crystal  space group  case  functional  result  measured
ordered AgMg2GaSe3.5S0.5  Pm, No. 6  -  GGA-PBEsol  theoretical energy band gap 1.47 eV  -
rutile TiO2  P42/mnm  (110) surface, 6.4 Å film  GGA-PBE  IP 7.46 eV  ionisation energy = 8.2 eV ((110) face)